First-principles data

| Crystal | Space group | System | lab value | Functional | Computed E_gap [eV] |
|---|---|---|---|---|---|
| KNiCl3 | Pm-3m | - | - | HSE06 | 3.51 |
| ThRu3B2 | P6/mmm | no spin | ThRu3B2 (P6/mmm): band gap = 0 eV (a metal, no gap) | r2SCAN | 0.00 |
| rhombohedral Sr2MgPoO6 | #146 | - | - | DD-r2SCANH with spin-orbit coupling | 4.42 |
| tetragonal Ti4Mn4H | #123 | - | - | r2SCAN | 0.00 |
| monoclinic Li2SiO3 | #15 | - | - | DD-r2SCANH | 9.46 |
| tetragonal Cs2SbF5 | #107 | - | - | HSE06 | 6.00 |
| rhombohedral Tl2PbSnF6 | #146 | - | - | HSE06 | 3.72 |
| Cu2ZnSiS4 | Pc | no spin | Cu2ZnSiS4 (wurtz-stannite, Pmn21): band gap = 2.99 eV (indirect, E perpendicular to c, extrapolated to 0 K) | r2SCANh | 2.93 |